Simulation summary

1. orthorhombic Pb₃Si₅Ge₈ (Pmm2, #25): PW91 calculated electronic band gap 0.00 eV
2. rhombohedral Cd₃ZnS₃Se (R3m, #160), +0.8% equibiaxial strain in (10-10): DFT-PBEsol cell volume per atom 24.2 Å³/atom
3. tetragonal YCoGa₅ (P4/mmm, #123): DFT-PBEsol lowest optical phonon frequency at Γ (imaginary shown as negative) 84.95 1/cm
4. monoclinic ordered W₀.₂₅Mo₀.₇₅S₂ (Pm, #6): r2SCAN+D3(BJ) mean S-site bond distance (CN = 3) 2.431 Å
5. chalcopyrite copper aluminium disulphide, lattice fixed to that of CuGaS₂: DFT-PBEsol electron band mass 0.20 mₑ [observed: unstrained CuAlS2 (I-42d): electron mass = 0.12 m_e (single crystal, exciton reflectivity analysis)]
6. hexagonal LiO (P63/mmc): DFT (LDA) electron band mass 0.92 mₑ
7. hexagonal MoPb₂ (P6₄22, #181), [1-100] axis strained uniaxially by -2.25%: MACE-MPA-0 (machine-learned potential) energy relative to the unstrained structure 2.680 meV per atom, applied uniaxial stress (σ > 0 for tension) -1.824 GPa
8. 4H-stannic sulfide: WC calculated smallest direct gap 1.326 eV [observed: SnS2 (P-3m1): smallest direct gap = 2.88 eV (optical measurement)]